DFT results

| compound | symmetry | case | functional | theoretical bandgap [eV] | observed |
|---|---|---|---|---|---|
| 1T-SnSe2 | - | two-dimensional crystal, thickness of 2 layers | HSE06@PBE | 1.25 | bulk SnSe2 (1T layered hexagonal (trigonal), P-3m1): band gap = 1.0 eV (optical absorption) |
| (110) BSbO4 surface | I41/amd | 4.4-Å-thick slab | r2SCAN+D3(BJ)-ATM | 2.09 | - |